- hexagonal As$_2$Cr$_3$Fe$_3$Ge in P$\bar{6}$2m, No. 189, (10$\bar{1}$0) surface, 20.4 Å film: HISS N(E) within ~0.2 eV of E$_F$ 0.117 states/eV per atom, spin polarization near the Fermi level 92.91 %, largest single-site spin moment (m$_{max}$) 3.647 Bohr magnetons
- cubic Ta-Ni-Al compound TaNi$_2$Al in Fm$\bar{3}$m, No. 225, (110) surface, 12.6 Å film: HSE06 N(E) within ~0.2 eV of E$_F$ 0.391 states/eV per atom
- Cu3Au-type Cu$_3$Pd, (311) surface, 6.6 Å film: HISS (remark: doubtful) N(E) within ~0.2 eV of E$_F$ 0.242 states/eV per atom
- Pd-In compound Pd$_7$In, (100)-oriented film, about 8 Å thick: HISS N(E) within ~0.2 eV of E$_F$ 0.584 states/eV per atom
- tetragonal CNNbTi in I4$_1$md, No. 109, (110) surface, 6.1 Å film: HSE06 N(E) within ~0.2 eV of E$_F$ 0.315 states/eV per atom
- AgSn in I4/m, (110) surface, 15.0 Å film: r2SCAN N(E) within ~0.2 eV of E$_F$ 0.373 states/eV per atom
- monoclinic ordered Hf$_{0.5}$Ti$_{0.5}$MoN$_2$ in C2/m, No. 12, (010) surface, 4.3 Å film: PBEsol N(E) within ~0.2 eV of E$_F$ 0.679 states/eV per atom
- monoclinic Rh-Pt compound Rh$_3$Pt$_7$ in C2/m, No. 12, (100) surface, 20.6 Å film: HISS N(E) within ~0.2 eV of E$_F$ 0.973 states/eV per atom
- rhombohedral Mn$_3$Co$_3$Si$_2$ (manganese cobalt silicide) in R3m, No. 160, (11$\bar{2}$0) surface, 3.9 Å film: HSE06 N(E) within ~0.2 eV of E$_F$ 0.228 states/eV per atom, largest single-site spin moment (m$_{max}$) 4.251 Bohr magnetons
- tetragonal Mo-Ir-Al compound MoIr$_3$Al$_2$ in P4/mmm, No. 123, (101) surface, 13.8 Å film: HSE06 N(E) within ~0.2 eV of E$_F$ 0.218 states/eV per atom
- hexagonal La-Cu-Ga compound La$_2$Cu$_3$Ga$_6$ in P$\bar{6}$2m, No. 189, (10$\bar{1}$0) surface, 13.1 Å film: r2SCAN N(E) within ~0.2 eV of E$_F$ 0.522 states/eV per atom
- tetragonal Sc-Pd-In compound ScPd$_2$In$_7$ in I4/mmm, No. 139, (100) surface, 4.5 Å film: PBEsol N(E) within ~0.2 eV of E$_F$ 0.710 states/eV per atom
- trigonal Ti-Ta-Sn compound Ti$_3$TaSn$_2$ in P$\bar{3}$m1, No. 164: r2SCAN N(E) within ~0.2 eV of E$_F$ 0.706 states/eV per atom
- orthorhombic ordered Hf$_{0.5}$Zr$_{1.5}$N in Amm2, No. 38: r2SCAN+SOC N(E) within ~0.2 eV of E$_F$ 0.426 states/eV per atom
- CuAl2-type NiTa$_2$ in I4/mcm, No. 140: r2SCAN N(E) within ~0.2 eV of E$_F$ 0.873 states/eV per atom
- Cr2CoB2 in P4/mbm, (101) surface, 5.2 Å film: PBEsol (remark: doubtful) N(E) within ~0.2 eV of E$_F$ 1.096 states/eV per atom, spin polarization near the Fermi level 8.52 %, largest single-site spin moment (m$_{max}$) 2.054 Bohr magnetons
- hexagonal Y$_3$CuAl$_3$Si$_2$ (yttrium copper aluminum silicide) in P$\bar{6}$2m, No. 189, (10$\bar{1}$0) surface, 11.9 Å film: r2SCAN+SOC (remark: doubtful) N(E) within ~0.2 eV of E$_F$ 0.455 states/eV per atom
- trigonal UCu$_2$P$_2$ (uranium copper phosphide) in P$\bar{3}$m1, No. 164: r2SCAN N(E) within ~0.2 eV of E$_F$ 0.352 states/eV per atom, spin polarization near the Fermi level 85.83 %, largest single-site spin moment (m$_{max}$) 1.943 Bohr magnetons [experimental value: ordered moment 2 μB (for U)]
- tetragonal Nb-Ir compound Nb$_8$Ir in I4/mmm, No. 139: PBEsol N(E) within ~0.2 eV of E$_F$ 0.779 states/eV per atom, arithmetic mean of the Voigt and Reuss shear moduli 65.07 GPa, polycrystalline Young's modulus (Hill) 176.6 GPa, C$_{11}$ 322.7 GPa, C$_{12}$ 148.2 GPa, C$_{13}$ 152.7 GPa
- tetragonal Pd-Au-Ag-In compound PdAuAgIn in I$\bar{4}$m2, No. 119: HSE06 N(E) within ~0.2 eV of E$_F$ 0.301 states/eV per atom, average Fermi velocity 12.02 10⁵ m/s
- cubic Ru-Co-Al compound RuCo$_2$Al in Fm$\bar{3}$m, No. 225, (110) surface, 6.1 Å film: TASK N(E) within ~0.2 eV of E$_F$ 0.714 states/eV per atom, spin polarization near the Fermi level -50.24 %, largest single-site spin moment (m$_{max}$) 1.821 Bohr magnetons
- La2AsSe in I41/amd, (001) surface, 9.1 Å film: HSE06 N(E) within ~0.2 eV of E$_F$ 0.344 states/eV per atom
- MgSc2Zn in P4/mmm, (110) surface, 9.4 Å film: HISS N(E) within ~0.2 eV of E$_F$ 0.816 states/eV per atom
- tetragonal Sc$_4$TiN$_5$ (scandium titanium nitride) in I4/mmm, No. 139, (110) surface, 4.4 Å film: HSEsol N(E) within ~0.2 eV of E$_F$ 0.135 states/eV per atom
- AuCu8, (101) film, about 10 Å thick ({311} on the underlying cubic axes), with Mn for the outermost Cu: r2SCAN N(E) within ~0.2 eV of E$_F$ 0.373 states/eV per atom, spin polarization near the Fermi level -30.25 %, largest single-site spin moment (m$_{max}$) 4.169 Bohr magnetons
- MoSi2-type PdTi$_2$, (101) surface, 14.7 Å film: PBEsol N(E) within ~0.2 eV of E$_F$ 0.918 states/eV per atom
- tetragonal SiU$_3$, (101) surface, 9.7 Å film: LDA N(E) within ~0.2 eV of E$_F$ 2.804 states/eV per atom
- HfRhGe in P-62m, (10-10) surface, 17.0 Å film: PBEsol N(E) within ~0.2 eV of E$_F$ 0.660 states/eV per atom
- rhombohedral Ag-Cu compound Ag$_7$Cu$_2$ in R$\bar{3}$, No. 148, (0001) surface, 13.6 Å film: r2SCAN+rVV10 N(E) within ~0.2 eV of E$_F$ 0.291 states/eV per atom
- hexagonal Ba-Hf-Au-Ga compound BaHfAu$_2$Ga$_2$ in P$\bar{6}$m2, No. 187: PBEsol N(E) within ~0.2 eV of E$_F$ 0.502 states/eV per atom, arithmetic mean of the Voigt and Reuss shear moduli 37.70 GPa, polycrystalline Young's modulus (Hill) 98.10 GPa, C$_{11}$ 175.8 GPa, C$_{12}$ 87.94 GPa, C$_{13}$ 34.16 GPa
- hexagonal ScOsGe (scandium osmium germanide) in P$\bar{6}$2m, No. 189: HSE06 N(E) within ~0.2 eV of E$_F$ 0.131 states/eV per atom
- rhombohedral Ir-Rh compound IrRh$_4$ in R$\bar{3}$m, No. 166, (10$\bar{1}$1) surface, 4.6 Å film: PBEsol N(E) within ~0.2 eV of E$_F$ 1.825 states/eV per atom